DFT results

Y2PtPdBi2(11-20) surface (R3m), 4.7 Å film | DFT-PBE | CBM depth below vacuum: 2.94 eV
InSb | PET-OMat-S (machine-learned potential) | volume per atom: 36.5 Å³/atom; vs experiment: volume 34.12 Å³/atom (diffraction)
Fe2CoNi (P4/mmm) | DFT-PBE | magnetic moment per atom: 1.99 μB per atom
VSnS4 (P2/m), sheet, 3 layers | DFT (LDA) | magnetic moment per atom: 0.10 μB per atom
alpha-GeTe, Ge_Te (q = 0), 32-atom cell | HSEsol (remark: doubtful) | computed largest Eg near the Fermi energy: 0.589 eV | computed energy of the lowest unoccupied state relative to the highest occupied state: 0.000 eV | net spin magnetisation per cell: 0.000 Bohr magnetons; vs experiment: undoped GeTe (R3m): optical gap 0.5 eV
In2SSe2, atomically thin sheet | DFT-PBE | computed largest Eg near the Fermi energy: 1.010 eV | computed energy of the lowest unoccupied state relative to the highest occupied state: 1.010 eV
HfZrS2Te2 (Pm), Zr_Hf (q = 0) (site 2 of 2), 24-atom cell, from the pure elements | DFT (LDA) (remark: doubtful: it includes the strain energy of another functional's geometry) | formation enthalpy: -0.19 eV
GaAlNAs (P3m1), (11-20) surface, 5.3 Å film | DFT-PBE | CBM depth below vacuum: 4.21 eV
AlP (Pa-3), V_P (q = 0), 32-atom cell, Al-rich | DFT-r2SCAN | formation enthalpy: 2.55 eV
CdZnCl4 (C2/m), sheet, 2 layers | HSE06@PBE | CBM depth below vacuum: 3.57 eV
PtNiGe2(010) surface (Pmc21), 6.0 Å film | PET-OMat-S (machine-learned potential) | surface formation energy: 1.44 J m⁻²
PdPb2 (I4/mcm), (101) surface, 9.1 Å film | r2SCAN+SOC | work function φ: 3.98 eV